Simulation summary

PBEsol predicts that rock-salt quicklime [#225] has a B0 of 116 GPa. As measured, it has a bulk modulus of 114 GPa (298 K, crystalline). PET-OMat-S (machine-learned potential) predicts that the hafnium vanadium nitride Hf4VN3 [#194] has a B0 of 176 GPa. MACE-MPA-0 (machine-learned potential) predicts that GeSe4Sn [#74] has a B0 of 33 GPa. PBEsol predicts that fluorite-type PtSn2 has a B0 of 106 GPa. PET-OMAD-S (machine-learned potential) gives Ga2InP2Sb [#156] a B0 of 62 GPa. LDA predicts that zinc tetraphosphide [#14] has a B0 of 73 GPa. EAM (force field) gives TiMo2 intermetallic [#139] a B0 of 201 GPa. PBE predicts that vacancy-ordered double perovskite cesium hexachlorotungstate(IV) has a B0 of 16 GPa. PBE+D3(BJ) gives ruthenium diselenide [#194] a B0 of 54 GPa. r2SCAN gives the hafnium titanium nitride HfTiN2 [#123] a B0 of 282 GPa. MACE-MPA-0+D3(BJ) (machine-learned potential) predicts that WMoS2Te2 [P-6m2] has a B0 of 44 GPa. SevenNet-0 (machine-learned potential) predicts that CuCo2Pd intermetallic [#99] has a B0 of 147 GPa. MACE-MPA-0 (machine-learned potential) gives PdZnAl intermetallic [#216] a B0 of 88 GPa. Stillinger-Weber (force field) gives the cadmium mercury sulfide CdHg2S3 [#156] a B0 of 66 GPa. PET-OMat-S (machine-learned potential) gives L12 NiPd3 a B0 of 158 GPa. PET-OMat-S (machine-learned potential) gives CoFe [Pm-3m] a B0 of 179 GPa. Experimentally, it has a bulk modulus of 188 GPa (300 K).